| compound | space group | case | method | result | experiment |
|---|---|---|---|---|---|
| Sc$_3$CoIn$_2$ | P4/mmm, no. 123 | +2.4% biaxial strain in the (110) plane | GGA-PBEsol | cell parameter a 3.209 angstrom; unit-cell parameter c 11.57 angstrom; theoretical density 5.906 g/cc; mean nearest-neighbor separation 2.870 angstrom; minimum distance from Co to its nearest neighbors 2.677 angstrom; longest Co–X distance (X = first-shell neighbor) 2.759 angstrom | - |
| CsGeSbBr$_6$ | P312, no. 149 | - | r²SCAN | cell parameter a 7.226 angstrom; unit-cell parameter c 8.256 angstrom; theoretical density 3.588 g/cc; mean nearest-neighbor separation 2.911 angstrom | - |
| MgPt2Al | P4/mmm | - | r²SCAN | cell parameter a 2.904 angstrom; unit-cell parameter c 7.099 angstrom; theoretical density 12.24 g/cc; mean nearest-neighbor separation 2.661 angstrom | - |
| HfSi$_5$C$_6$ | R3, no. 146 | -3% biaxial strain in the (0001) plane | r²SCAN | cell parameter a 5.364 angstrom; unit-cell parameter c 15.41 angstrom; theoretical density 5.073 g/cc; mean nearest-neighbor separation 1.873 angstrom; minimum distance from Si to its nearest neighbors 1.823 angstrom; longest Si–X distance (X = first-shell neighbor) 1.980 angstrom | - |
| Cs$_2$Na$_2$SeTe | P4mm, no. 99 | - | HSE06 | cell parameter a 5.157 angstrom; unit-cell parameter c 8.406 angstrom; theoretical density 3.851 g/cc; mean nearest-neighbor separation 3.283 angstrom | - |
| chalcopyrite CuInTe$_2$ | - | -1% biaxial strain in the (110) plane | HSE06 | cell parameter a 6.243 angstrom; unit-cell parameter c 12.40 angstrom; theoretical density 5.958 g/cc; mean nearest-neighbor separation 2.646 angstrom; minimum distance from Cu to its nearest neighbors 2.595 angstrom; longest Cu–X distance (X = first-shell neighbor) 2.603 angstrom | unstrained CuInTe2 (chalcopyrite, I-42d): a = 6.17 Å (300 K), density = 6.1 g/cm³ |
| RbPtO$_6$I | P312, no. 149 | +0.8% biaxial strain in the (11-20) plane | r²SCAN | cell parameter a 5.213 angstrom; unit-cell parameter c 6.460 angstrom; theoretical density 5.535 g/cc; mean nearest-neighbor separation 2.033 angstrom; minimum distance from Rb to its nearest neighbors 2.887 angstrom; longest Rb–X distance (X = first-shell neighbor) 2.891 angstrom | - |
| KTlH$_2$F$_4$ | I422, no. 97 | - | HSE06 | cell parameter a 5.830 angstrom; unit-cell parameter c 7.163 angstrom; theoretical density 4.386 g/cc; mean nearest-neighbor separation 1.571 angstrom | - |
| PdAuSn$_4$ | P4/mmm, no. 123 | - | r²SCAN | cell parameter a 4.652 angstrom; unit-cell parameter c 6.646 angstrom; theoretical density 8.983 g/cc; mean nearest-neighbor separation 2.837 angstrom; average distance from Pd to its 8 nearest neighbors 2.827 angstrom | - |
| SnGe6Si | P3m1 | - | r²SCAN | cell parameter a 4.062 angstrom; unit-cell parameter c 13.38 angstrom; theoretical density 5.062 g/cc; mean nearest-neighbor separation 2.472 angstrom | - |
| Bi$_2$GeO$_5$ | Cmc2$_1$, no. 36 | +1.5% biaxial strain in the (100) plane | r²SCAN | cell parameter a 15.56 angstrom; lattice constant b 5.602 angstrom; unit-cell parameter c 5.482 angstrom; theoretical density 7.931 g/cc; mean nearest-neighbor separation 1.952 angstrom; minimum distance from Ge to its nearest neighbors 1.731 angstrom | Bi2GeO5 (Cmc21): a = 15.667, b = 5.493, c = 5.376 Å (diffraction, on the paper's own axes) |
| BaCu$_2$O$_3$ | Cmmm, no. 65 | - | r²SCAN | cell parameter a 3.986 angstrom; lattice constant b 11.52 angstrom; unit-cell parameter c 3.899 angstrom; theoretical density 5.793 g/cc; mean nearest-neighbor separation 2.025 angstrom; average distance from Ba to its 8 nearest neighbors 2.792 angstrom | - |
| Cu2HgSnS4 | I-42m | -1% uniaxial strain along [110] | r²SCAN | cell parameter a 5.559 angstrom; unit-cell parameter c 11.01 angstrom; theoretical density 5.612 g/cc; mean nearest-neighbor separation 2.354 angstrom; minimum distance from Cu to its nearest neighbors 2.303 angstrom; longest Cu–X distance (X = first-shell neighbor) 2.305 angstrom | unstrained Cu2HgSnS4 (I-42m): a = 5.582, c = 10.893 Å (powder XRD); unstrained Cu2HgSnS4 (tetragonal, I-42m): density = 5.56 g/cm³ |
| Lu$_2$ZnIn | I4/mmm, no. 139 | - | GGA-PBEsol | cell parameter a 5.003 angstrom; unit-cell parameter c 7.081 angstrom; theoretical density 9.934 g/cc; mean nearest-neighbor separation 3.064 angstrom; average distance from Lu to its 8 nearest neighbors 3.064 angstrom | - |
| WMoS$_3$Se | P3m1, no. 156 | at 4 GPa | r2SCAN+D3(BJ) | cell parameter a 3.168 angstrom; unit-cell parameter c 11.99 angstrom; theoretical density 7.245 g/cc; mean nearest-neighbor separation 2.412 angstrom; minimum distance from W to its nearest neighbors 2.392 angstrom; longest W–X distance (X = first-shell neighbor) 2.507 angstrom | - |
| Hf$_2$Ti$_2$In | Immm, no. 71 | - | r²SCAN | cell parameter a 3.228 angstrom; lattice constant b 3.901 angstrom; unit-cell parameter c 15.95 angstrom; theoretical density 9.385 g/cc; mean nearest-neighbor separation 2.908 angstrom; average distance from Ti to its 12 nearest neighbors 3.013 angstrom | - |
| Sr$_2$CaPbTe$_4$ | P2/m, no. 10 | +1.5% uniaxial strain along [001] | r²SCAN | cell parameter a 8.025 angstrom; lattice constant b 4.645 angstrom; unit-cell parameter c 8.209 angstrom; theoretical density 5.371 g/cc; mean nearest-neighbor separation 3.274 angstrom; minimum distance from Pb to its nearest neighbors 3.278 angstrom | - |
| SrCaMgPAs | Cmc2$_1$, no. 36 | - | r²SCAN | cell parameter a 4.313 angstrom; lattice constant b 16.66 angstrom; unit-cell parameter c 7.229 angstrom; theoretical density 3.298 g/cc; mean nearest-neighbor separation 2.758 angstrom; average distance from Ca to its 9 nearest neighbors 3.158 angstrom | - |
| R-Nb$_2$O$_5$ | - | -3% uniaxial strain along [001] | r²SCAN | cell parameter a 13.00 angstrom; lattice constant b 3.832 angstrom; unit-cell parameter c 3.863 angstrom; theoretical density 4.585 g/cc; mean nearest-neighbor separation 1.867 angstrom; minimum distance from Nb to its nearest neighbors 1.797 angstrom | unstrained Nb2O5 (phase not stated): density = 4.7 g/cm³ |
| K$_3$La$_3$S$_3$Te$_2$Se | Cm, no. 8 | - | r²SCAN | cell parameter a 7.703 angstrom; lattice constant b 13.34 angstrom; unit-cell parameter c 8.100 angstrom; theoretical density 4.057 g/cc; mean nearest-neighbor separation 3.073 angstrom; β angle of the conventional unit cell 108.5 deg | - |
| KRb2VO4 | I-42m | at 2.5 GPa | r²SCAN | cell parameter a 6.737 angstrom; unit-cell parameter c 6.763 angstrom; theoretical density 3.516 g/cc; mean nearest-neighbor separation 2.085 angstrom | - |
| GeS | R$\bar{3}$m, no. 166 | - | r2SCAN+rVV10 | cell parameter a 3.608 angstrom; unit-cell parameter c 22.60 angstrom; theoretical density 4.094 g/cc; mean nearest-neighbor separation 2.419 angstrom; average distance from S to its 3 nearest neighbors 2.419 angstrom | GeS (amorphous): density = 3.31 g/cm³ |
| InAl$_4$PAs$_4$ | R3m, no. 160 | +2% biaxial strain in the (0001) plane | r²SCAN | cell parameter a 4.122 angstrom; unit-cell parameter c 49.15 angstrom; theoretical density 3.811 g/cc; mean nearest-neighbor separation 2.456 angstrom; minimum distance from Al to its nearest neighbors 2.375 angstrom; longest Al–X distance (X = first-shell neighbor) 2.503 angstrom | - |
| ZnIn$_2$S$_2$Se$_2$ | P1, no. 1 | - | HSE06 | cell parameter a 5.630 angstrom; lattice constant b 5.672 angstrom; unit-cell parameter c 6.941 angstrom; theoretical density 4.692 g/cc; mean nearest-neighbor separation 2.432 angstrom; minimum distance from Se to its nearest neighbors 2.483 angstrom | - |